DFT results

Formula; Symmetry; Case; Functional; Remark; Result; experimental value
TaW3Si8; Pmmm, No. 47; (001)-plane biaxial strain: +1%; PBE; -; volume 14.2 Å³ per atom; -
Mg2PI; P3m1, No. 156; -; LDA; -; calculated band gap 1.86 eV; -
Fe2PtPdNi4; Pmmm; -2% biaxial strain in the (001) plane; PET-OMat-S (machine-learned potential); -; "energy relative to the unstrained cell 7.425 meV/atom; mean in-plane stress, positive in tension -4.756 GPa"; -
HfGeSi2O8; Pm, No. 6; -; r2SCAN+D3(BJ)-ATM; -; hole mass (harmonic mean over directions) 1.654 m_e; -
ordered In0.5Ga1.5O3; Cm, No. 8; (100)-plane biaxial strain: +1.2%; CHGNet 0.3.0 (machine-learned potential); -; volume 11.9 Å³ per atom; -
TlInV2O6; R-3, No. 148; R-3-type order, 100% pairs of dissimilar atoms; PBE; -; mean electron mass 4.75 electron masses; -
tetragonal barium peroxide; I4/mmm, No. 139; +1.6% equibiaxial strain in (100), other strain components zero; PBEsol; -; "energy relative to the unstrained cell 3.731 meV/atom; mean in-plane stress, positive in tension 2.648 GPa"; -
L12 Pt3Ga; -; -; PET-OMat-S (machine-learned potential); -; energy of formation -0.44 eV per atom; formation enthalpy = -165 kJ/mol (powder, direct synthesis calorimetry at 1373 K)
Mo2SbS2; P21/m, No. 11; -; r2SCAN; -; calculated band gap 0.00 eV; -
SrPbTiSnO6; Pmm2; +1.5% biaxial strain in the (001) plane; LDA; doubtful; mean electron mass 0.91 electron masses; -
Na2TaNbO6; R-3, No. 148; -; SevenNet-l3i5 (machine-learned potential); -; "shear modulus (Hill average) 54.51 GPa; Young's modulus (Hill average) 143.3 GPa; elastic constant C11 235.5 GPa; elastic constant C12 69.04 GPa; elastic constant C13 82.49 GPa; elastic constant C33 222.9 GPa"; -
BaSn3O4; -; 2D sheet; HSE06; -; calculated band gap 2.40 eV; -
In2ZrN2S2; P-6m2, No. 187; -; MACE-MPA-0 (machine-learned potential); -; volume 18.4 Å³ per atom; -
Al2PAs; R3m; -; PBE+D3; -; hole mass (harmonic mean over directions) 0.310 m_e; -
Al2Co; P4/mmm, No. 123; -; MACE-MPA-0 (machine-learned potential); -; elastic Debye temperature 569.5 K; -
TaSn; P-3m1, No. 164; -; PBE; -; volume 24.8 Å³ per atom; -
BaCaHf2O6; Pm, No. 6; +0.75% [010] uniaxial strain; PBEsol; doubtful; hole mass (harmonic mean over directions) 1.710 m_e; -
Bi3SbTe6; R3m, No. 160; (0001)-plane biaxial strain: -2.4%; SevenNet-0+D3(BJ) (machine-learned potential); -; volume 32.3 Å³ per atom; -
ordered Ga0.5Al0.5As; P3m1, No. 156; -; r2SCAN; -; mean electron mass 0.10 electron masses; -
MoSSe; Cm, No. 8; (100)-plane biaxial strain: +0.5%; PBE+D3(BJ); -; "longest distance from S to its first shell of neighbours 2.416 Å; strain normal to the (100) plane -0.190 %"; -
cadmium sulfide; P63mc, No. 186; -; LAK; -; volume 26.6 Å³ per atom; CdS (F-43m): volume = 24.81 Å³/atom (diffraction)
Li3Pb; Fm-3m, No. 225; -; PBE; -; "density of states within about 0.2 eV of the Fermi level 0.327 states/eV per atom; mean Fermi velocity 8.297 10⁵ m/s; shear modulus (Hill average) 16.87 GPa; Young's modulus (Hill average) 41.52 GPa; elastic constant C11 34.11 GPa; elastic constant C12 21.52 GPa"; -
NaLiY2Te4; Cm; -; mBJ; -; mean electron mass 0.48 electron masses; -
TaMoCo4; F-43m, No. 216; -; LDA (VWN); -; density of states within about 0.2 eV of the Fermi level 1.718 states/eV per atom; -